1. C15 ZrV<sub>2</sub>, -1% biaxial strain in the (110) plane: DFT (PBEsol) density of states within about 0.2 eV of the Fermi energy 1.836 states/eV per atom, elastic strain energy 0.824 meV atom⁻¹, mean in-plane stress σ<sub>∥</sub> (positive = tensile) -0.800 GPa
2. CsCl-type RuAl: r2SCAN+rVV10 density of states within about 0.2 eV of the Fermi energy 0.740 states/eV per atom, mean Fermi velocity ⟨v<sub>F</sub>⟩ 5.907 10⁵ m/s, G<sub>H</sub> 121.1 GPa, modulus of elasticity (Hill average) 308.3 GPa, elastic stiffness c11 356.6 GPa, elastic stiffness c12 160.3 GPa; vs experiment: shear modulus = 106 GPa (polycrystal, experimental column of Table 8), Young's modulus = 267 GPa
3. Nb<sub>2</sub>SiAs (P6<sub>3</sub>/mmc, No. 194): DFT (PBE) density of states within about 0.2 eV of the Fermi energy 0.416 states/eV per atom
4. ThCo<sub>2</sub>Sn<sub>2</sub> (P4/nmm, No. 129), no spin: r2SCAN meta-GGA density of states within about 0.2 eV of the Fermi energy 1.005 states/eV per atom
5. Pd (Fm-3m): DFT (PBEsol) density of states within about 0.2 eV of the Fermi energy 2.120 states/eV per atom, mean Fermi velocity ⟨v<sub>F</sub>⟩ 2.954 10⁵ m/s, G<sub>H</sub> 53.07 GPa, modulus of elasticity (Hill average) 146.5 GPa, elastic stiffness c11 245.0 GPa, elastic stiffness c12 182.9 GPa; vs experiment: shear modulus = 43 GPa (polycrystal, coarse-grained, fully dense), Young's modulus = 112 GPa (fcc, 298 K), C11 = 227.1 GPa (fcc, 298 K), C12 = 176.1 GPa (fcc)
6. Co<sub>4</sub>Ni<sub>3</sub>Cu (Pmmm, No. 47), at 2 GPa: r2SCAN meta-GGA density of states within about 0.2 eV of the Fermi energy 0.686 states/eV per atom, spin polarisation of the electronic states near the Fermi level -60.06 %, highest spin moment of any atom 1.931 μ_B
7. GaAl<sub>2</sub> (P-3m1, No. 164), -2.4% biaxial strain in the (0001) plane: BLYP density of states within about 0.2 eV of the Fermi energy 0.423 states/eV per atom, elastic strain energy 1.888 meV atom⁻¹
8. ZrHfN2 (P4/mmm): DFT (PBEsol) density of states within about 0.2 eV of the Fermi energy 0.307 states/eV per atom, mean Fermi velocity ⟨v<sub>F</sub>⟩ 10.13 10⁵ m/s, G<sub>H</sub> 165.9 GPa, modulus of elasticity (Hill average) 415.7 GPa, elastic stiffness c11 493.0 GPa, elastic stiffness c12 229.7 GPa
9. RuPdPtNi (Pmmm): vdW-DF-cx density of states within about 0.2 eV of the Fermi energy 1.529 states/eV per atom, mean Fermi velocity ⟨v<sub>F</sub>⟩ 2.946 10⁵ m/s
10. TaNbSe3Te (P3m1): r2SCAN+rVV10 density of states within about 0.2 eV of the Fermi energy 0.902 states/eV per atom
11. Fe (Fm-3m, No. 225): r2SCAN meta-GGA (remark: doubtful) density of states within about 0.2 eV of the Fermi energy 1.596 states/eV per atom, mean Fermi velocity ⟨v<sub>F</sub>⟩ 3.785 10⁵ m/s, G<sub>H</sub> 185.0 GPa, modulus of elasticity (Hill average) 464.2 GPa, elastic stiffness c11 455.2 GPa, elastic stiffness c12 245.2 GPa; vs experiment: Fe (Im-3m): shear modulus = 81 GPa (industrial pure iron), Young's modulus = 206 GPa (293 K)
12. TiMoIr3Co3 (#115), (001) biaxial strain, ε = -1%: PW91 density of states within about 0.2 eV of the Fermi energy 0.642 states/eV per atom